GeO8SiTi2 in I-4m2, in the Zr2SiGeO8 lattice
functional: PBEsol
calculated smallest direct gap: 2.257 eV

3R-CuGaO2, [1-100], [0001] shear strain component = +1.12%
functional: B3LYP
calculated smallest direct gap: 4.098 eV
experimental value: unstrained CuGaO2 (Pna21): band gap 1.47 eV (powder, diffuse reflectance absorption edge)

C4H9PO4Se in Pc, at 4 GPa
functional: HSE06+D3
calculated smallest direct gap: 5.187 eV

Be2HgSe5Zn2 in R3m
functional: HSE06
calculated smallest direct gap: 1.548 eV

GeLi4S6Si in Cm, ε_biax = +1.5% in the (001) plane
functional: HSE06
calculated smallest direct gap: 2.433 eV
energy relative to the unstrained cell: 1.936 meV/atom
mean in-plane stress, positive in tension: 1.110 GPa

HfO8TiZr2 in C222, ε_biax = +3% in the (010) plane, all other strains zero
functional: DSH
calculated smallest direct gap: 5.551 eV

MgSe16W4Zn3 in C2
functional: HSE06
calculated smallest direct gap: 0.530 eV

OZn in F-43m, [110], [001] shear strain component = +1.12%
functional: HSE06
calculated smallest direct gap: 2.377 eV
median energy of the optical transitions: 9.121 eV
experimental value: unstrained OZn (zinc blende, F-43m): band gap 3.27 eV

AsBCl5GeH3Si in P21/m, at a pressure of 1 GPa
functional: r²SCAN-L
calculated smallest direct gap: 2.824 eV

CuKSe in P63/mmc
functional: HSE12
calculated smallest direct gap: 1.708 eV
median energy of the optical transitions: 5.902 eV

C4H11NO2 in P21/c, at 3 GPa
functional: LDA
calculated smallest direct gap: 5.362 eV

Cs2SSr2Te2 in C2/m
functional: CAM-B3LYP
calculated smallest direct gap: 5.912 eV

Cs4CuKO2Se in P4/mmm
functional: PBEsol+D3(BJ)
calculated smallest direct gap: 0.772 eV

Kr in Fm-3m, at 6 GPa
functional: rVV10
calculated smallest direct gap: 7.287 eV
experimental value: Kr (solid, Fm-3m) at ambient pressure: band gap 11.6 eV (single crystal)

Na3TaF8 in C2/c
functional: HSE06
calculated smallest direct gap: 7.164 eV

GaN2Y in P-3m1
functional: M05
calculated smallest direct gap: 2.340 eV
median energy of the optical transitions: 7.116 eV